DFT results

## orthorhombic HfMoSi in Ima2, no. 46
AM05 results
near-Fermi-level density of states (DOS, window half-width ≈ 0.2 eV): 0.568 states/eV per atom

## rhombohedral BFO in R3c, no. 161, -1.5% [0001] uniaxial strain, lateral dimensions fixed
PBEsol+SOC results
maximum spin magnetic moment on a single atom: 3.628 Bohr magnetons
magnitude of the largest atomic orbital magnetic moment: 0.025 Bohr magnetons
observed: BiFeO3 (R3c): ordered moment = 3.9 μB (for Fe, give or take 0.2, including the spin that spreads onto neighbouring oxygen, at 5 K, by inelastic neutron scattering, on a single crystal)

## orthorhombic TaZrCN in Pmm2, no. 25
PBEsol results
near-Fermi-level density of states (DOS, window half-width ≈ 0.2 eV): 0.244 states/eV per atom
Hill shear modulus: 165.8 GPa
Hill Young's modulus EH: 419.3 GPa
Poisson's ratio νH in the Hill approximation: 0.264
aggregate compressional wave velocity VP: 6.890 km/s
polycrystalline shear wave velocity: 3.900 km/s

## trigonal KLuSe2 in P-3m1, no. 164, (10-10) plane strained biaxially by -2%
r2SCAN results
calculated band-gap energy: 2.31 eV

## L21 Zr2TiAl
SCAN+rVV10 results
magnetic moment per atom: 0.61 Bohr magnetons per atom

## CsNaSeF6 in P312, +2% biaxial strain in the (0001) plane
r2SCAN results
remark: without LO-TO splitting
top zone-centre optical mode: 523 cm^-1

## trigonal ZrTiSe2Te2 in P3m1, no. 156, +1% [11-20] uniaxial strain
HSE06+D3(BJ) results
near-Fermi-level density of states (DOS, window half-width ≈ 0.2 eV): 0.195 states/eV per atom
E_strain: 0.778 meV per atom
uniaxial stress σ (positive in tension): 0.930 GPa

## tetragonal PbSiS4 in I-4, no. 82
PET-OMat-S (machine-learned potential) results
bulk elastic modulus: 12 GPa

## orthorhombic Sc3NbN4 in Cmmm, no. 65
WC results
near-Fermi-level density of states (DOS, window half-width ≈ 0.2 eV): 0.247 states/eV per atom

## orthorhombic Cd3HgSeTe3 in Pmm2, no. 25
PBEsol results
remark: without LO-TO splitting
top zone-centre optical mode: 174 cm^-1

## orthorhombic Ti3TaNb2W3Al3 in Imm2, no. 44, +2% biaxial strain in (001), no Poisson relaxation
PET-OMat-S+D3(BJ) (machine-learned potential) results
lowest q = 0 optical phonon frequency ν_opt (minus sign if imaginary): 65.13 cm^-1

## Ni4Au in C2/m
EAM (force field) results
mean atomic volume: 12.4 Å3/atom

## ilmenite-type ZnGeO3 in R-3, +3% biaxial strain in the (11-20) plane, other dimensions held
RS-DDH results
calculated minimum direct band gap: 4.675 eV

## cubic NaAuTe in F-43m, no. 216
PET-MAD-S 1.6 (machine-learned potential) results
lowest q = 0 optical phonon frequency ν_opt (minus sign if imaginary): 50.45 cm^-1

## tetragonal ZrRuAg2 in I4/mmm, no. 139
LDA results
near-Fermi-level density of states (DOS, window half-width ≈ 0.2 eV): 0.376 states/eV per atom
mean carrier speed at the Fermi energy: 3.699 10⁵ m/s

## L12 FePd3 in Pm-3m, no. 221
vdW-DF-cx results
mean atomic volume: 14.1 Å3/atom

## rhombohedral IGZO in R3m, no. 160
optB88-vdW results
calculated band-gap energy: 1.27 eV
observed: InGaZnO4 (R-3m): band gap = 3.27 eV (powder, optical gap)

## Y2CuTe in R3m, on the lattice of Y2PdTe
LDA results
calculated band-gap energy: 0.00 eV

## rhombohedral GePb5C2 in R3m, no. 160
PET-MAD-S 1.6 (machine-learned potential) results
Hill shear modulus: 6.66 GPa
Hill Young's modulus EH: 18.92 GPa
second-order elastic constant C11: 62.33 GPa
second-order elastic constant C12: 30.08 GPa
second-order elastic constant C13: 25.41 GPa
second-order elastic constant C33: 66.16 GPa

## orthorhombic Ge8SiC in Imm2, no. 44, (001) plane strained biaxially by -3.6%
r2SCAN results
a-axis lattice constant: 3.701 Å
cell length b: 3.704 Å
c-axis length: 27.97 Å
crystal density: 5.380 g cm⁻³
mean nearest-neighbour (NN) spacing: 2.295 Å
minimum first-shell distance around C: 2.137 Å

## tetragonal Al5P2AsN2 in I-4m2, no. 119
PET-MAD-S 1.6 (machine-learned potential) results
Hill shear modulus: 63.63 GPa
Hill Young's modulus EH: 161.9 GPa
second-order elastic constant C11: 210.1 GPa
second-order elastic constant C12: 67.66 GPa
second-order elastic constant C13: 91.99 GPa
second-order elastic constant C33: 150.7 GPa

## tetragonal TiPtAl5 in P4/mmm, no. 123
PBEsol results
second-order elastic constant C33: 192.3 GPa
second-order elastic constant C44: 59.49 GPa
Poisson's ratio νH in the Hill approximation: 0.294
aggregate compressional wave velocity VP: 5.984 km/s
polycrystalline shear wave velocity: 3.230 km/s
Debye temperature from elastic constants: 423.8 K

## tetragonal Zn3SSe2 in I-4m2, no. 119
r2SCAN results
remark: without LO-TO splitting
top zone-centre optical mode: 297 cm^-1

## tetragonal Nb2S in P4/nmm, no. 129, +3% [110] uniaxial strain
HSE06+D3(BJ) results
near-Fermi-level density of states (DOS, window half-width ≈ 0.2 eV): 0.492 states/eV per atom
E_strain: 15.42 meV per atom
uniaxial stress σ (positive in tension): 9.886 GPa